AlGaCa6 (space group I4/mmm, no. 139); DFT-PBEsol (remark: without LO-TO splitting); highest zone-center phonon 226 cm-1
CmO2 (space group Fm-3m, no. 225), (111) facet, 9.3 Å thick layer; DFT-HSE06; largest spin moment on one atom 5.876 μB
Cu4IrNb (space group F-43m, no. 216), neutral Nb on the Cu site, supercell size: 24 atoms, reference: pure elements; SCAN+rVV10 (remark: doubtful: it includes the strain energy of another functional's geometry); formation energy 1.44 eV
YPt2Cu (space group I4/mmm), Ta substituting for Y, 1 in 8; BEEF-vdW (remark: doubtful: it includes the strain energy of another functional's geometry); substitution energy 1.06 eV
PdPt3CaB (space group P6/mmm, no. 191); DFT-PBEsol; formation energy -0.65 eV/atom
TiRuIrSn (space group I-4m2), neutral Ir-on-Ru antisite, 32-atom cell; DFT-PBEsol; density of states within about 0.4 eV of the Fermi level 0.376 states/eV per atom
SnSi2N4 (space group Pm, no. 6); DFT-r2SCAN; lattice constant a 7.896 Å; lattice constant b 3.065 Å; lattice constant c 7.985 Å; density 4.493 g/cm³; mean distance to the nearest neighbour 1.769 Å; β of the conventional cell 118.0 °
AgNaC2 (space group P4/mmm, no. 123), (110) facet, 10.5 Å thick layer; DFT-HSE06; electron affinity 3.30 eV
TiNb5Ge3 (space group R3); PET-OMat-S (machine-learned potential); formation energy -0.03 eV/atom
BiSrO3 (space group R-3, no. 148); MACE-MPA-0 (machine-learned potential); volume 16.2 Å³/atom [expt.: BiSrO3 (P21/c): volume 15.38 Å³/atom (diffraction)]
Mo3W2Ta3 (space group R-3m, no. 166), neutral W on the Mo site, supercell size: 32 atoms, reference: pure elements; r²SCAN+SOC (remark: doubtful: it includes the strain energy of another functional's geometry); formation energy 0.16 eV
In3Ga3N2As4 (space group Cm); BEEF-vdW; theoretical gap between filled and empty levels 0.000 eV